- monoclinic CaAg$_6$In$_6$ in No. 12, C$_{\mathrm{i}}$ (q = 0), 26-atom cell, from the pure elements: LDA (remark: doubtful: it includes the strain energy of another functional's geometry) defect formation energy 3.3 eV
- AuCu2Zn in I-4m2: PBEsol elastic-constant Debye temperature T$_D$ 255.8 K
- monoclinic TlInTiF$_6$ in No. 8: r2SCAN unit-cell edge length a 9.671 Å, lattice constant b 6.191 Å, cell parameter along the c axis 4.933 Å
- Rb4OBr2 in I4/mmm, (001) surface, 8.5 Å film: HSE06 EA 1.2 eV
- AlGaSbAs in Cmmm: PET-OMAD-S (machine-learned potential) G$_H$ 19.37 GPa, VRH Young's modulus 51.60 GPa, frequency of the highest optical mode at Γ in the computed cell 352.6 cm⁻¹, energy relative to the composition-weighted average of Al$_2$SbAs and Ga$_2$SbAs in their Cmmm forms 7.168 meV per atom, VRH Poisson's ratio 0.332, empirical-model Hv 2.925 GPa
- orthorhombic PdIn$_3$ in No. 63: PET-OMat-S (machine-learned potential) B$_0$ 59 GPa
- tetragonal NbNi$_4$Al$_5$ in No. 123, (110) facet, 8.1 Å film: HISS+SOC computed E$_{gap}$ 0.0 eV
- NbAuIn in P63/mmc: PBEsol V/N 18 Å3/atom
- monoclinic Rb$_5$Cl$_4$I in No. 12: r2SCAN V/N 39 Å3/atom
- monoclinic Y$_2$O$_3$, (001) facet, 5.6 Å film: r²SCAN+rVV10 ionization potential (IP) 3.1 eV
- monoclinic InGa$_4$As$_5$ in No. 8: r2SCAN unit-cell edge length a 7.044 Å, lattice constant b 4.067 Å, cell parameter along the c axis 16.82 Å
- NiAl12 in Im-3, (001) surface, 3.7 Å film: r²SCAN+rVV10 average DOS within approximately ±0.2 eV of the Fermi level 0.360 states/eV per atom
- trigonal ScMn$_3$Ni$_8$ in No. 156, Co$_{\mathrm{Ni}}$ (site 1 of 4), 1 in 24: MACE-MPA-0 (machine-learned potential) substitution energy E$_{sub}$ 0.2 eV
- MgSn3 in I4/mmm, In substituting for Sn (site 2 of 2), 1 in 24: BEEF-vdW average DOS within approximately ±0.4 eV of the Fermi level 0.488 states/eV per atom
- tetragonal CaScPt$_2$Al in No. 119: HSEsol computed E$_{gap}$ 0.0 eV
- tetragonal LiUN$_2$ in No. 141, Y$_{\mathrm{U}}$, 25% Y: PBEsol average DOS within approximately ±0.4 eV of the Fermi level 0.775 states/eV per atom, spin polarization around the Fermi energy 26.23 %, net magnetic moment of the simulation cell (spin only) 0.949 μB, largest single-site spin moment (m$_{max}$) 0.280 μB
- SnAsTe$_3$, two-dimensional crystal: r2SCAN average DOS within approximately ±0.4 eV of the Fermi level 0.410 states/eV per atom
- W$_3$GeSi$_5$, film with its surfaces parallel to the (110) planes, about 9 Å thick: r2SCAN average DOS within approximately ±0.2 eV of the Fermi level 0.429 states/eV per atom
- SnO2 in Pnma, (100) surface, 9.2 Å film: HSE06 ionization potential (IP) 8.0 eV; vs experiment: SnO2 (rutile, P42/mnm): ionisation energy = 8.5 eV
- LaGa3 in P63/mmc, Pb substituting for Ga, 1 in 18: rMS-RPBEl average DOS within approximately ±0.4 eV of the Fermi level 0.301 states/eV per atom
- Pb3Sn2STe4 in R3m: LDA effective mass of electrons 0.16 m₀
- rhombohedral Ag$_6$Al in No. 148, (0001) facet, 11.6 Å film: r2SCAN vacuum work function 4.6 eV
- orthorhombic Sr$_8$Bi$_3$SbO$_2$ in No. 38: r2SCAN heat of formation -1.8 eV per atom
- rhombohedral MgHgI$_2$ in No. 166: AM05 orientationally averaged effective hole mass (harmonic average) 1.255 m₀
- hexagonal WTi$_2$C$_2$Si in No. 194, As$_{\mathrm{Si}}$, 1 in 8: MACE-MPA-0 (machine-learned potential) substitution energy E$_{sub}$ -0.3 eV
- rhombohedral Co$_3$NiO$_8$ in No. 166, two-dimensional crystal, 2 layers: HSE06 (remark: doubtful) EA 7.0 eV
- monoclinic Ba$_5$Bi$_2$O$_2$ in No. 12, (010) facet, 8.3 Å film: HSE06 surface energy 0.4 J m⁻²
- 2H-TaSe$_2$ in No. 194, Ru$_{\mathrm{Ta}}$, 1 in 8: rVV10 average DOS within approximately ±0.4 eV of the Fermi level 0.468 states/eV per atom, spin polarization around the Fermi energy -0.85 %, net magnetic moment of the simulation cell (spin only) 0.746 μB, largest single-site spin moment (m$_{max}$) 0.139 μB
- ZrPd14Sn in P4/mmm: r2SCAN unit-cell edge length a 5.614 Å, cell parameter along the c axis 7.857 Å
- orthorhombic Nb$_4$Mo$_2$Si$_3$Ge in No. 38: SCAN (remark: doubtful: it includes the strain energy of another functional's geometry) energy relative to the composition-weighted average of Nb$_2$MoSi$_2$ and Nb$_2$MoGe$_2$ in their P4/mbm forms 2.020 meV per atom
- Ag3MnP2O8 in P-1, neutral Mn-on-P antisite, 42-atom cell: PBEsol net magnetic moment of the simulation cell (spin only) 14 μB, largest single-site spin moment (m$_{max}$) 3.341 μB
- ZrTiSi in P31m, Ge substituting for Si (next to 6 Ti and 3 Zr), 1 in 9: LDA (remark: doubtful: it includes the strain energy of another functional's geometry) substitution energy E$_{sub}$ 0.2 eV